Simulation summary

Within LC-ωPBE, orthorhombic GaMgS4Sc (space group Imma, no. 74) is found to have a theoretical largest eigenvalue gap in the neighborhood of the Fermi level of 6.197 eV and a theoretical highest occupied to lowest unoccupied eigenvalue gap of 6.197 eV.
A Cl atom occupying an O lattice site in triclinic GaOPS3 (space group P1, no. 1) (x_Cl = 25%) was studied in PBEsol (remark: doubtful), where its theoretical largest eigenvalue gap in the neighborhood of the Fermi level equals 1.138 eV.
Within HSE12s, hexagonal InGaO3 (space group P63/mmc) is found to have a theoretical largest eigenvalue gap in the neighborhood of the Fermi level of 3.625 eV and a theoretical highest occupied to lowest unoccupied eigenvalue gap of 3.625 eV. Measurements on InGaO3 (β-Ga2O3 type, C2/m) find a band gap of 3.3 eV (approximate).
Within DD-PBE0, orthorhombic Mg3MnN3 (space group Cmcm, no. 63) is found to have a theoretical largest eigenvalue gap in the neighborhood of the Fermi level of 1.495 eV, a theoretical highest occupied to lowest unoccupied eigenvalue gap of 1.495 eV and a max. atomic spin moment m_s of 1.673 μB.
Within mBEEF, Ni substituting for Al (6-fold site) in Al2SiO5 (space group Pnnm) (1 in 8) (remark: doubtful) is found to have a theoretical largest eigenvalue gap in the neighborhood of the Fermi level of 2.892 eV. Experiment gives undoped Al2SiO5 (andalusite, Pnnm) a band gap of 9.2 eV (300 K, normal-incidence specular reflectance).
Ca substituting for Sr in rock-salt SrO (space group Fm-3m) (1 in 16) was studied in vdW-DF3-opt2, where its theoretical largest eigenvalue gap in the neighborhood of the Fermi level equals 3.264 eV and its theoretical highest occupied to lowest unoccupied eigenvalue gap equals 3.264 eV. Experimentally, undoped SrO (Fm-3m) has a band gap of 5.8 eV.
An Au atom occupying a Mg lattice site in monoclinic C3Mg2 (space group C2/m, no. 12) (1 out of 16) was studied in r2SCAN, where its theoretical largest eigenvalue gap in the neighborhood of the Fermi level equals 1.057 eV.
A Br atom occupying an O lattice site (site 5 of 5) in beta-O5V2 (1 out of 20) was studied in rVV10 (remark: doubtful: the moment doesn't fit the electron count, so bands are partly filled on this k-mesh), where its theoretical largest eigenvalue gap in the neighborhood of the Fermi level equals 0.836 eV and its theoretical highest occupied to lowest unoccupied eigenvalue gap equals 0.000 eV. When undoped O5V2 (layered bulk O5V2, Pmmn) is measured, the optical gap is 2.35 eV (optical measurement from earlier literature).